- Nb1 O4 W1 (space group I$\bar{4}$m2), +0.75% uniaxial strain parallel to [100]: DFT-LDA volume 10.8 Å³ per atom
- Hf3 Sn3 V2 (space group P6$_{3}$/mcm): DFT (PBE) volume 19.7 Å³ per atom
- Ga2Al3NP4 (space group Cm), -0.5% biaxial strain in the (100) plane: PET-OMAD-S (machine-learned potential) volume 17.8 Å³ per atom
- Ga2AlAs2Sb (space group I-4m2), -0.5% biaxial strain in the (001) plane: DFT (PBEsol) volume 24.5 Å³ per atom
- NiAs-type aluminum phosphide: DFT (PBEsol) volume 15.9 Å³ per atom
- Cu1 Nb1 (space group Pm$\bar{3}$m): DFT (PBEsol) volume 14.7 Å³ per atom
- Ge1 Se4 Sn1 (space group I$\bar{4}$): MS2 volume 30.3 Å³ per atom
- Li2 Nb2 O7 Sr1 (space group Cmcm): DFT (PBEsol) volume 11.6 Å³ per atom; vs expt.: volume 11.74 Å³/atom (diffraction)
- kesterite CZTS: PET-OMat-S+D3(BJ) (machine-learned potential) volume 19.5 Å³ per atom; vs expt.: volume 20.02 Å³/atom (293 K, diffraction)
- Cu1 Ru1 (space group C2/m): MACE-MPA-0 (machine-learned potential) volume 13.0 Å³ per atom
- Ag1 As1 Au1 K4 Sb1 (space group Cm): SevenNet-0 (machine-learned potential) volume 33.0 Å³ per atom
- YScIn2N4 (space group Pm), +1.5% biaxial strain in the (001) plane: r2SCAN meta-GGA volume 13.2 Å³ per atom
- quartz (silica) (space group P3$_{2}$21): RPBE volume 14.0 Å³ per atom; vs expt.: volume 12.58 Å³/atom (diffraction)
- Co1 Hf2 Ni1 Si2 (space group R3m), -0.5% uniaxial strain parallel to [0001]: PET-OMat-S (machine-learned potential) volume 16.0 Å³ per atom
- Cd1 Hg1 Te2 (space group P3m1): MACE-MPA-0 (machine-learned potential) volume 36.9 Å³ per atom
- B7 Ga1 N4 P4 (space group Pmm2), at 3 GPa: GFN1-xTB (tight binding) volume 11.6 Å³ per atom
- KTaO$_{3}$ (potassium tantalate) (space group Pm$\bar{3}$m), under biaxial strain of -0.8% in the (001) plane: MACE-MPA-0 (machine-learned potential) volume 12.9 Å³ per atom; vs expt.: unstrained KTaO3 (Pm-3m): volume 12.69 Å³/atom (298 K, diffraction)
- Ge1 O8 Si2 Sn1 (space group Pmmm): rigid-ion Morse (force field) volume 9.5 Å³ per atom
- rock-salt AlAs (space group Fm-3m): PET-MAD-S 1.6 (machine-learned potential) volume 18.3 Å³ per atom; vs expt.: AlAs (F-43m): volume 22.67 Å³/atom (diffraction)
- CuZnH2 (space group P4/mmm): DFT (PBEsol) volume 8.4 Å³ per atom
- S4 Sn1 Ti1 (space group Imma): DFT-LDA volume 20.7 Å³ per atom
- Al1 Bi2 Ga1 O6 (space group R3): DFT (PBEsol) volume 11.5 Å³ per atom
- Al1 Cu1 Nb1 Ru1 (space group Pmmm): r2SCAN meta-GGA volume 14.5 Å³ per atom
- HfZrO$_{4}$ (HZO) (space group R$\bar{3}$m): r2SCAN meta-GGA volume 10.8 Å³ per atom